Computed values

With MACE-MPA-0 (machine-learned potential), we obtain for NbWCSi in P4/mmm (remark: without LO-TO splitting) a highest phonon wavenumber at q = 0 (without LO–TO splitting) of 490 cm⁻¹.

With PET-OMat-S (machine-learned potential), we obtain for ZrWN$_{2}$ in P-3m1, No. 164 (remark: without LO-TO splitting) a highest phonon wavenumber at q = 0 (without LO–TO splitting) of 761 cm⁻¹.

As measured, WSe2 (P63/mmc) has a highest zone-centre phonon of 310 cm⁻¹ (resonant Raman scattering). Calculations on 2H-tungsten diselenide with DFT (LDA) (remark: without LO-TO splitting) yield a highest phonon wavenumber at q = 0 (without LO–TO splitting) of 310 cm⁻¹.

Experiment gives unstrained AgBr (Fm-3m) a highest zone-centre phonon of 85 cm⁻¹ (25 K, far-infrared reflection). Calculations on rock-salt silver bromide in Fm-3m, No. 225 (+1% biaxial strain in the (111) plane) with DFT-r2SCAN (remark: without LO-TO splitting) yield a highest phonon wavenumber at q = 0 (without LO–TO splitting) of 82 cm⁻¹.

With AM05, we obtain for B2 MgY in Pm-3m (remark: without LO-TO splitting) a highest phonon wavenumber at q = 0 (without LO–TO splitting) of 229 cm⁻¹.

In the lab, AlN (F-43m) shows a highest zone-centre phonon of 646 cm⁻¹ (film, infrared spectroscopic ellipsometry). With DFT-PBEsol, we obtain for wurtzite AlN in P63mc (+0.75% biaxial strain in the (0001) plane) (remark: without LO-TO splitting) a highest phonon wavenumber at q = 0 (without LO–TO splitting) of 709 cm⁻¹.

Calculations on ordered Mg$_{0.5}$Zn$_{0.5}$Se in P3m1, No. 156 (+1.6% biaxial strain in the (0001) plane, other dimensions held) with PET-MAD-S 1.6 (machine-learned potential) (remark: without LO-TO splitting) yield a highest phonon wavenumber at q = 0 (without LO–TO splitting) of 282 cm⁻¹.

Measurements on unstrained GaAs (F-43m) find a highest zone-centre phonon of 269 cm⁻¹ (far-infrared ellipsometry). Calculations on zinc-blende gallium arsenide (-1% uniaxial strain along [111]) with DFT-PBE (remark: without LO-TO splitting) yield a highest phonon wavenumber at q = 0 (without LO–TO splitting) of 261 cm⁻¹.

With rigid-ion Morse (force field), we obtain for TiSi$_{2}$O$_{6}$ in C2, No. 5 (+0.75% biaxial strain in the (001) plane) (remark: without LO-TO splitting) a highest phonon wavenumber at q = 0 (without LO–TO splitting) of 1033 cm⁻¹.

With GFN1-xTB (tight binding), we obtain for a 2D form of lead selenide (-1% uniaxial strain in its plane, at right angles to a shortest lattice vector) (remark: without LO-TO splitting) a highest phonon wavenumber at q = 0 (without LO–TO splitting) of 199 cm⁻¹.

Calculations on SnGeTe4 in Cmmm with MACE-MPA-0 (machine-learned potential) (remark: doubtful: it relaxed to a cell whose proportions differ from the given one's by over 8%; without LO-TO splitting) yield a highest phonon wavenumber at q = 0 (without LO–TO splitting) of 121 cm⁻¹.

With PET-OMAD-S (machine-learned potential), we obtain for hcp hafnium in P6$_{3}$/mmc, No. 194 (-1.5% biaxial strain in the (10-10) plane) (remark: without LO-TO splitting) a highest phonon wavenumber at q = 0 (without LO–TO splitting) of 116 cm⁻¹.